First-principles data

Formula, Space group, Case, Functional, Remark, Result, measured
tetragonal Cs2SnCl3Br, "I4mm, tetragonal", -, rSCAN, -, calculated smallest direct gap 1.721 eV, -
tetragonal AlTaNi2, "P4/mmm, tetragonal", -, r2SCAN+rVV10, -, energy of formation -0.4 eV/atom, -
RuB, P-6m2, -, r2SCAN meta-GGA, -, lattice constant a 2.857 Å; lattice constant c 2.845 Å; density 9.242 g/cm³; mean distance to the nearest neighbour 2.178 Å, "a = 2.852, c = 2.855 Å (WC type)"
tetragonal NbCo3Si2, "P4/mmm, tetragonal", -, r2SCAN meta-GGA, doubtful, reflectance at 589 nm 47.30 %; refractive index at 589 nm 3.460; extinction coefficient at 589 nm 2.524; refractive index at 193 nm 2.253; extinction coefficient at 193 nm 2.243, -
Ti2RuNiP2, I-42d, -, MACE-MPA-0 (machine-learned potential), -, lowest optical phonon at the zone centre (negative if imaginary) 115.2 cm⁻¹, -
NbW3S2Se6, P-6m2, -, DFT-LDA, -, density of states within about 0.4 eV of the Fermi level 0.209 states/eV per atom, -
tetragonal SrWO4, -, [110] axis strained uniaxially by +3%, mBJ, -, mean electron mass 3.85 m_e, -
orthorhombic Zr3Ga4, "Immm, orthorhombic", -, SevenNet-l3i5 (machine-learned potential), -, volume 19 Å³/atom, -
rock-salt CdO, -, -, r2SCAN+rVV10, -, density 8.173 g/cm³; mean distance to the nearest neighbour 2.354 Å; lattice constant a 4.708 Å; mean distance from the Cd site to its 4 nearest neighbours 2.354 Å, "density = 8.15 g/cm³ (rock-salt), a = 4.695 Å (rock salt, X-ray diffraction)"
wurtzite InAs, "P63mc, hexagonal", -, DFT (PBEsol), -, lowest optical phonon at the zone centre (negative if imaginary) 36.73 cm⁻¹, -
rhombohedral Fe2Co2Pd3, "R3m, rhombohedral", -, DFT (PBEsol), -, lowest optical phonon at the zone centre (negative if imaginary) -89.34 cm⁻¹, -
monoclinic Fe2Pd8Ir, "C2/m, monoclinic", -, DFT (PBEsol), -, net moment 0.8 μB/atom, -
monoclinic Cd2Hg2Zn4SeS7, "Pm, monoclinic", shear strain of +3% between the [010] and [001] directions, M06-SX, -, calculated band gap 1.8 eV, -
orthorhombic Ag6InGe, "Fmmm, orthorhombic", -, DFT (PBEsol), -, volume 17 Å³/atom, -
hexagonal Ti2Se, "P63/mmc, hexagonal", in the Hf2Se lattice, DFT (PBEsol), -, calculated band gap 0.0 eV, -
rhombohedral SnSi6CGe6, "R3m, rhombohedral", -, DFT (PBEsol), -, volume 21 Å³/atom, -